FePdSe<sub>4</sub> in R-3 by r2SCAN -> E<sub>f</sub> -0.22 eV atom⁻¹
C<sub>8</sub>H<sub>8</sub>Br<sub>4</sub> in P2<sub>1</sub>/c, at a pressure of 1.5 GPa by DD-PBE0 -> theoretical VBM–CBM gap 5.48 eV
nitrosyl chloride (NOCl) in Pnma by r²SCAN+D3(BJ) -> E<sub>f</sub> -0.06 eV atom⁻¹
YWP<sub>3</sub> in Cmcm by SevenNet-l3i5 (machine-learned potential) (remark: doubtful: it relaxed to a cell whose proportions differ from the given one's by over 8%) -> V/N 26.7 Å^3/atom
C6H8In2O4 in P-1 by LDA (remark: doubtful: it includes the strain energy of another functional's geometry) -> E<sub>f</sub> -0.58 eV atom⁻¹
Sr<sub>2</sub>MnO<sub>3</sub> in C2/c by rigid-ion Morse (force field) (remark: not the ground state; without LO-TO splitting) -> top zone-centre optical mode 659 1/cm
BeHg<sub>3</sub>S<sub>4</sub> in P-43m, at a pressure of 0.5 GPa by PBEsol -> V/N 22.0 Å^3/atom
Cu<sub>2</sub>HgPbSe<sub>2</sub>Te<sub>2</sub> in C2, uniaxial [001] strain of -3%, laterally clamped by HSE06 -> theoretical VBM–CBM gap 0.00 eV
NiCr2TiSe6 in R3 by HSE06 -> net magnetization 0.40 μB per atom
RbZn<sub>2</sub>I<sub>5</sub> in C2 by SCAN -> electron band mass 0.39 m_e
boron monosulfide (BS) in Fmm2, cell parameters taken from BSe by r²SCAN+rVV10 -> 589 nm reflectivity 19.27 %, real refractive index (589 nm) 2.565, k (589 nm) 0.000, real refractive index (193 nm) 3.632, k (193 nm) 2.805
Cu3Au-type PtNi<sub>3</sub>, moments aligned ferromagnetically by HSE06 -> average DOS within approximately ±0.4 eV of the Fermi level 0.512 states/eV per atom, spin polarization ratio near the Fermi energy -53.00 %, max. atomic spin moment m<sub>s</sub> 0.934 Bohr magnetons
VCrPt<sub>6</sub> in P4/mmm by BEEF-vdW -> E<sub>f</sub> -0.34 eV atom⁻¹
γ′-trinickel aluminide in Pm-3m by SevenNet-0 (machine-learned potential) -> V/N 11.2 Å^3/atom
Pt<sub>4</sub>SiGe<sub>3</sub> in Pmm2 by r2SCAN -> V/N 20.0 Å^3/atom
Pt<sub>4</sub>Ag<sub>3</sub> in I4/mmm by PBEsol -> V/N 15.6 Å^3/atom
wolframite-type scandium tantalate, -1.2% [010] uniaxial strain by evGW0@r²SCAN -> theoretical VBM–CBM gap 6.42 eV
Ag<sub>2</sub>CdSiS<sub>2</sub>Se<sub>2</sub> in C2, -1.6% biaxial strain parallel to (001) by r2SCAN -> energy at which optical absorption first reaches 10 per micrometre 2.787 eV, 589 nm reflectivity 22.91 %, real refractive index (589 nm) 2.823, k (589 nm) 0.176, real refractive index (193 nm) 2.184, k (193 nm) 1.506
Co<sub>4</sub>Ni<sub>4</sub>N in I4/mmm, +2.4% [001] uniaxial strain by SevenNet-l3i5 (machine-learned potential) -> E(ε) − E(0) 5.035 meV atom⁻¹, applied uniaxial stress (σ > 0 for tension) 6.703 GPa
AlB<sub>4</sub>N<sub>5</sub> in I-4m2 by RS-DDH -> theoretical lowest direct bandgap 5.771 eV
Sr<sub>2</sub>Ti<sub>2</sub>O<sub>5</sub> in P4/mmm by vdW-DF3-opt2 -> average DOS within approximately ±0.2 eV of the Fermi level 0.414 states/eV per atom
C10H2CuF12O4 in P-1, at 2 GPa by r²SCAN+D3(BJ) (remark: doubtful: two programs disagree under rVV10) -> length of lattice vector b 5.680 Å, unit-cell edge length c 11.14 Å, relative volume change -11.59 % [measured: C10H2CuF12O4 (P-1): a = 5.53, b = 6.038, c = 11.266 Å (248 K, X-ray diffraction, on the paper's own axes)]
Ir5Mn in Pm, at 4 GPa by MACE-MPA-0 (machine-learned potential) -> V/N 13.9 Å^3/atom
Hg4BeSe2Te3 in R3m by PBEsol -> V/N 29.9 Å^3/atom